DFT results

- Eu₄As₂O (No. 139): PBEsol magnetization M 4.00 μB/atom
- LaCoInGaBi (No. 47), SL with (m, n) = (1, 1): LDA electronic DOS in a window of about ±0.4 eV centered on the Fermi energy 0.583 states/eV per atom
- Lu₂NiIrAl₄ (No. 38), SL with (m, n) = (1, 1): PBEsol electronic DOS in a window of about ±0.4 eV centered on the Fermi energy 0.497 states/eV per atom
- gallium selenide, 2D form: PBEsol+D3(BJ) IP 5.54 eV
- W₃Sn (No. 223): r2SCAN lattice constant a 5.117 Å, calculated density 16.61 g/cm^3, mean nearest-neighbour distance 2.634 Å, average distance from Sn to its 12 nearest neighbors 2.861 Å
- MoWCr₄ (No. 51), SL with (m, n) = (2, 2): PBEsol electronic DOS in a window of about ±0.4 eV centered on the Fermi energy 1.317 states/eV per atom
- OsAl2 (Pnma): r2SCAN V/N 13.9 Å³/atom
- TlAgSe (No. 129): MS2 V/N 24.7 Å³/atom [experiment: TlAgSe (Pnma): volume 25.11 Å³/atom (diffraction)]